First-principles data

MgTaRh2 (space group I4/mmm), (100) surface, 6.3 Å film by r2SCAN => work function 4.4 eV
monoclinic BaSr2Zn3O6 (space group C2, #5) by rigid-ion Morse (force field) => volume 16 Å³ per atom
triclinic In5AlP3As3 (space group P1, #1), neutral interstitial P (P_{i}), 24-atom host supercell, chemical potentials taken from the elemental phases by HSE06 (remark: doubtful: it includes the strain energy of another functional's geometry) => formation energy 2.6 eV
triclinic C14N2H6SeS (space group P1, #1) by optB88-vdW (remark: doubtful: it includes the strain energy of another functional's geometry) => energy of mixing from C7NH3S and C7NH3Se in the P1 structure 0.493 meV/atom
(100) tetragonal YTi2Ir2 surface (space group I4/mmm, #139), thickness t = 6.3 Å by PBEsol => density of states within about 0.2 eV of the Fermi level 1.181 states/eV per atom
tetragonal ErAu2Sn (space group I4/mmm, #139) by r2SCAN => volume 21 Å³ per atom
monoclinic RbHgSbSe3 (space group P21/c, #14), Au atom occupying a Hg lattice site (Au_{Hg}), on 1 of 4 sublattice sites by SCAN => computed widest gap near the Fermi level 1.399 eV, computed gap between filled and empty levels 0.000 eV [experimental value: undoped RbHgSbSe3 (P21/c): optical gap = 1.7 eV (roughly, at an unstated temperature, by diffuse reflectance)]
(110) cubic MgScNiCu surface (space group F-43m, #216), thickness t = 8.8 Å by r2SCAN => surface energy 1.3 J/m²
monoclinic SrMn2F6 (space group C2/m, #12), Zn atom occupying a Mn lattice site (Zn_{Mn}), on 1 of 8 sublattice sites by PBEsol (remark: not the ground state) => net spin moment of the cell 35 μB, largest spin moment on one atom 4.279 μB
YInBi2, (110) film, about 9 Å thick, with Lu for the outermost Y by r2SCAN (remark: doubtful) => density of states within about 0.2 eV of the Fermi level 0.433 states/eV per atom
YCuIn5 (space group P4/mmm), neutral Cu-on-In antisite (12-fold site), 28-atom cell, from the pure elements by PET-OMat-S (machine-learned potential) => formation energy 0.5 eV
monoclinic TaW2S3Se3 (space group Cm, #8), ultrathin sheet, 3 monolayers by HSEsol => density of states within about 0.2 eV of the Fermi level 0.241 states/eV per atom
Rh2Pt (space group Pnma), (100) surface, 8.1 Å film by PBEsol => work function 4.9 eV
(101) tetragonal Ni5Cu surface (space group P4/mmm, #123), thickness t = 4.8 Å by LDA => net magnetic moment 0.5 μB per atom
(100) tetragonal LaTiGe surface (space group P4/nmm, #129), thickness t = 8.2 Å by HSE06 => computed band gap 0.0 eV
cubic TiFe4Zn (space group F-43m, #216), neutral Fe on the Zn site (Fe_{Zn}), 24 atoms per supercell by r2SCAN (remark: doubtful) => mean outward shift of the defect site's first shell of neighbours -0.014 Å, largest shift of a host atom 0.020 Å
(100) tetragonal RhNi surface (space group I41/amd, #141), thickness t = 5.4 Å by HSE06 (remark: doubtful) => work function 4.5 eV
(101) tetragonal Pd5Zn4Al surface (space group P4/mmm, #123), thickness t = 9.0 Å by HISS => computed band gap 0.0 eV
(110) cubic Ti2MoAu surface (space group Fm-3m, #225), thickness t = 11.1 Å by HSE06 => work function 4.5 eV
Mo2Rh3Co3 (space group P-6m2) by PBEsol => density of states within about 0.4 eV of the Fermi level 0.836 states/eV per atom, spin polarisation near the Fermi level -0.87 %, largest spin moment on one atom 0.579 μB
orthorhombic Zn2NI (space group Pnma, #62), Br atom occupying an I lattice site (Br_{I}), on 1 of 8 sublattice sites by GW (G₀W₀@r²SCAN) => computed widest gap near the Fermi level 3.123 eV, computed gap between filled and empty levels 3.123 eV
(100) tetragonal SrCa2Zn2 surface (space group I4/mmm, #139), thickness t = 7.4 Å by PBEsol => density of states within about 0.2 eV of the Fermi level 0.814 states/eV per atom
tetragonal Ta2Co3Al3 (space group P-4m2, #115) by PBEsol+DMFT => largest lasting moment of a d shell in the paramagnet 0.495 μB, largest instantaneous moment of a d shell 1.514 μB, mass enhancement of the quasiparticles 1.512
orthorhombic Nb3MoIr6Co6 (space group Imm2, #44) by PET-OMat-S (machine-learned potential) => formation energy -0.3 eV per atom
Ti3ZnC2 MAX phase by PBEsol => density of states within about 0.4 eV of the Fermi level 0.517 states/eV per atom
tetragonal SrCuGa2Al (space group I-4m2, #119), Ge atom occupying a Ga lattice site (Ge_{Ga}), on 1 of 10 sublattice sites by PET-MAD-S 1.6 (machine-learned potential) => substitution energy -0.2 eV
(0001) D019 trinickel aluminide surface, thickness t = 8.1 Å by LDA => density of states within about 0.2 eV of the Fermi level 1.229 states/eV per atom, spin polarisation near the Fermi level -37.96 %, largest spin moment on one atom 0.230 μB
cubic CrIr3 (space group Pm-3m, #221) by r2SCAN => elastic constant C44 263.3 GPa, largest spin moment on one atom 2.420 μB, Poisson's ratio (Hill average) 0.218, longitudinal speed of sound in a polycrystal 5.650 km/s, transverse speed of sound in a polycrystal 3.394 km/s, elastic Debye temperature 466.1 K
(110) cubic ordered Si0.5Sn0.5 surface (space group I213, #199), slab thickness 10.1 Å, H-passivated by r²SCAN+rVV10 => electron affinity 4.2 eV
orthorhombic Pu2RuOsB8 (space group Amm2, #38) by HISS (remark: not the ground state) => density of states within about 0.4 eV of the Fermi level 0.084 states/eV per atom, spin polarisation near the Fermi level 10.48 %, largest spin moment on one atom 4.469 μB
Sr3Mg3CdLa (space group I4mm) by PBEsol => density of states within about 0.4 eV of the Fermi level 0.897 states/eV per atom, energy of mixing from Sr3Mg4La and Sr3Cd4La in the P4/mmm structure 3.176 meV/atom
(100) tetragonal YCo2P2 surface (space group P4/nmm, #129), thickness t = 5.8 Å by r2SCAN => work function 4.1 eV